In experiments on TeO2 (amorphous), the optical gap is 3.37 eV.
Q: What does HISS give for monoclinic TeO₂ (space group C2)?
A: The theoretical Eg is 4.94 eV.

Q: What does HSE give for tetragonal ZnGa₂SnN₄ (space group I4̄2m) (same cell size and shape as ZnGa₂GeN₄)?
A: The theoretical Eg is 2.42 eV.

Measurements on SrTiO3 (perovskite) find a band gap of 3.2 eV (n-type anode, band-gap light photon energy).
Task: estimate the PBEsol+DMFT result for monoclinic SrTiO₃ (space group P2₁/m).
Answer: theoretical Eg 5.15 eV

Experimentally, unstrained GeO2 (hexagonal, quartz type, P3121) has a band gap of 6.6 eV.
Q: What does HSE give for α-quartz GeO₂ (under biaxial strain of +1.5% in the (0001) plane)?
A: The theoretical Eg is 5.42 eV.

Q: What does PBEsol+DMFT give for Sc4Pd3PtBi4 (space group P-43m)?
A: The theoretical Eg is 0.00 eV.

Q: What does r2SCAN+rVV10+SOC give for hexagonal MnTe₂ (space group P6₃/mmc) (remark: not the ground state)?
A: The theoretical Eg is 0.00 eV.

Task: estimate the DFT-LDA result for monoclinic Zn₂Ge₃O₈ (space group C2/m).
Answer: theoretical Eg 2.19 eV

In experiments on Ge2Sc (Cmcm), the band gap is 0 eV (a metal, no gap).
Task: estimate the DFT-LDA result for Ge2Sc (space group Fmmm).
Answer: theoretical Eg 0.00 eV

Q: What does DFT-LDA give for monoclinic GaAlS₂Se (space group Cm) (uniaxial [010] strain of -1.2%)?
A: The theoretical Eg is 1.72 eV.

Task: estimate the r2SCAN+D3(BJ) result for tetragonal Sc₃Ru₂Al (space group P4/mmm).
Answer: theoretical Eg 0.00 eV

Task: estimate the HSE result for tetragonal Zr₈CoNi₃ (space group P422).
Answer: theoretical Eg 0.00 eV

In the lab, PbSe0.5Te0.5 (alloy, Fm-3m) shows a band gap of 0.3 eV (300 K, optical gap).
Q: What does HISS give for Pb2SeTe (space group Pmm2)?
A: The theoretical Eg is 0.92 eV.

Task: estimate the HSE result for tetragonal ZrSi₃C₄ (space group P4̄m2).
Answer: theoretical Eg 1.35 eV

Task: estimate the HSE result for Ga3AlPN3 (space group Pm) (-0.8% uniaxial strain along [100]).
Answer: theoretical Eg 0.79 eV

Task: estimate the HSEsol result for La5YAu4In2 (space group I4mm).
Answer: theoretical Eg 0.00 eV

Q: What does HSE give for In3Al2Sb2As3 (space group R3m)?
A: The theoretical Eg is 0.23 eV.

Task: estimate the r2SCAN+rVV10 result for PGaO2S (space group P4mm).
Answer: theoretical Eg 0.60 eV

Task: estimate the HSE06+D3(BJ) result for rhombohedral ZnSb₂Te (space group R3m).
Answer: theoretical Eg 0.28 eV

Q: What does HSE give for orthorhombic Sr₂CaMgZn₂N₄ (space group Amm2)?
A: The theoretical Eg is 1.21 eV.

Task: estimate the GW (G0W0@r2SCAN) result for trigonal CdTiSO₆ (space group P312).
Answer: theoretical Eg 3.79 eV

Q: What does PBEsol+SOC give for Ru2Cu (space group P-6m2)?
A: The theoretical Eg is 0.00 eV.

Task: estimate the HSE result for orthorhombic InAlPAs (space group P222₁).
Answer: theoretical Eg 1.92 eV

Q: What does HSE give for LiAuH2 (space group R-3m) (-2% uniaxial strain along [11-20])?
A: The theoretical Eg is 0.75 eV.

Q: What does r²SCAN give for Mg2Hg5S7 (space group R3m)?
A: The theoretical Eg is 0.42 eV.